Calculated properties

DFT-r2SCAN gives monoclinic PtPd$_{2}$NiGe$_{4}$ [Pm] ((001) plane strained biaxially by -4.5%) a volume per atom of 15.0 Å³/atom. GFN1-xTB (tight binding) predicts that Al6P5As [C222] has a bulk elastic modulus of 69 GPa. MACE-MPA-0 (machine-learned potential) predicts that tetragonal K$_{5}$Sr$_{2}$Sb$_{3}$ [I4/mmm] has a G$_{H}$ of 9.57 GPa, a VRH Young's modulus of 23.97 GPa, an elastic tensor component C$_{11}$ of 32.48 GPa, an elastic tensor component C$_{12}$ of 13.85 GPa, an elastic tensor component C$_{13}$ of 9.07 GPa and an elastic tensor component C$_{33}$ of 20.97 GPa. PET-OMAD-S (machine-learned potential) gives B2 PtAl [Pm-3m] ((001) plane strained biaxially by -0.75%) a volume per atom of 14.3 Å³/atom. RPBE gives a 2D slab of CaCdCl$_{4}$ (uniaxially strained in-plane by -3%, normal to a shortest lattice vector) an elastic strain energy of 3.437 meV per atom and a 2D uniaxial stress σ (positive in tension) of -0.655 N/m. DFT-PBE gives trigonal MgZnSSe [P3m1] ((0001) plane strained biaxially by +1.5%) a volume per atom of 23.8 Å³/atom. PET-OMat-S (machine-learned potential) predicts that La2Nb2O9 [C2/m] has a volume per atom of 15.2 Å³/atom. DFT-HSE06 gives tungstenite (WS$_{2}$) [P6$_{3}$/mmc] a calculated energy band gap of 1.54 eV. In experiments on WS2 (P63/mmc), the band gap is 1.4 eV (2H, bulk, indirect). DFT-PBE gives monoclinic Bi$_{2}$TaPO$_{8}$ [Cm] a Bi-site bond distance averaged over the first neighbor shell of 2.457 Å. DFT-HSE06 predicts that tetragonal Mg$_{2}$ZrTiO$_{6}$ [I4/m] has a calculated minimum direct energy gap of 4.016 eV. DFT (LDA) predicts that tetragonal Ca$_{4}$SbBiO [I4mm] has a volume per atom of 24.5 Å³/atom. DFT-PBEsol predicts that monoclinic HfNbMo$_{2}$ [P2/m] (remark: doubtful) has a Fermi velocity averaged over the Fermi surface of 4.371 10⁵ m/s. DFT (LDA) predicts that orthorhombic ZrMoPI [Pmm2] has a calculated energy band gap of 0.00 eV. MS2 gives 4H-SiC a volume per atom of 10.3 Å³/atom. In experiments on SiC (R3m), the volume is 10.33 Å³/atom (diffraction). DFT-PBEsol gives tetragonal Mg$_{2}$HgSeTe$_{2}$ [I-4m2] (remark: without LO-TO splitting) a maximum zone-center phonon frequency (no LO-TO splitting) of 272 cm^-1. DFT-PBEsol predicts that trigonal B$_{2}$NP [P3m1] has a ΔH$_{f}$ of -0.34 eV/atom. DFT-PBE gives Ge3Si [R3m] (-1% biaxial strain in the (10-10) plane) a calculated minimum direct energy gap of 0.219 eV. PET-MAD-S 1.6 (machine-learned potential) gives sapphire (Al$_{2}$O$_{3}$) (at p = 5 GPa) a lowest zone-center optical phonon frequency (negative if imaginary) of 315.3 cm^-1. HSE06@PBE gives Ga2TeSe [R3m] a calculated minimum direct energy gap of 0.991 eV. Experimentally, GaTe0.5Se0.5 (alloy, monoclinic, C2/m) has a band gap of 1.8 eV (nanostructure, photoluminescence). DFT-PBEsol gives cubic NaLaFeTaO$_{6}$ [F-43m] (at p = 9 GPa) an electronic density of states near the Fermi level (within about 0.2 eV) of 0.357 states/eV per atom. DFT-PBEsol predicts that hexagonal NiTe [P6$_{3}$/mmc] (lattice fixed to that of TiTe) has a net magnetization of 0.00 Bohr magnetons per atom. DFT-PBEsol predicts that a sheet of Zr2WSnSe8 has an electron work function of 5.20 eV. rigid-ion Morse (force field) gives rhombohedral Mg$_{2}$GeSiO$_{6}$ [R3] ((0001) plane strained biaxially by -1.2%) a volume per atom of 9.4 Å³/atom. PBE+U predicts that monoclinic Rb$_{2}$VFeF$_{8}$ [P2/c] has a maximum site-projected spin moment of 4.420 Bohr magnetons.